* wolframite-type MnMoO4 (space group P2/c): HSE06 volume 11.4 Å3/atom [experimental value: MnMoO4 (C2/m): volume 14.23 Å³/atom (diffraction)]
* SrAg2Au4 (space group I4/mmm): r2SCAN volume 20.3 Å3/atom
* NbTi2O6 (space group No. 162): r2SCAN volume 10.6 Å3/atom
* Zn3BeNi4 (space group No. 123): r2SCAN volume 10.8 Å3/atom
* Ga2Se5 (space group No. 12): r2SCAN+rVV10 volume 24.9 Å3/atom
* BaMo2(PO4)3 (space group R-3c): r2SCAN+U volume 14.3 Å3/atom [experimental value: volume 13.52 Å³/atom (diffraction)]
* Ga4GeBi2Se (space group I-42m): r2SCAN+rVV10 volume 27.4 Å3/atom
* Os2TaTi (space group No. 225): r2SCAN volume 15.3 Å3/atom